First-principles data

Within N12, rhombohedral NaGeP (R3m) is found to have a calculated energy gap of 0.71 eV. trigonal ordered Mg₀.₅Hg₀.₂₅Zn₀.₂₅S (P3m1) was studied in PBEsol+D3(BJ), where its conduction-band effective mass equals 0.18 mₑ. hexagonal Ga₃Ir₂Ti₃ (P6̄2m) was studied in GGA-PBEsol, where its lowest optical-branch frequency at the BZ center (negative for an imaginary mode) equals 105.2 cm^-1. Within LDA, NaIO3 (Pmn21) (remark: doubtful: it includes the strain energy of another functional's geometry) is found to have a formation energy of -1.03 eV atom⁻¹. Measurements on NaIO3 (Pnma) find a formation enthalpy of -481.8 kJ/mol (298.15 K, National Bureau of Standards evaluation of thermochemical measurements).